How well do first-principles methods describe K3Nb8O21 (P63/mcm)?

Volume
- lab: 13.68 Å³/atom (diffraction)
- lab: 13.67 Å³/atom (diffraction)
- calculated, r2SCAN meta-GGA: 13.72 Å³/atom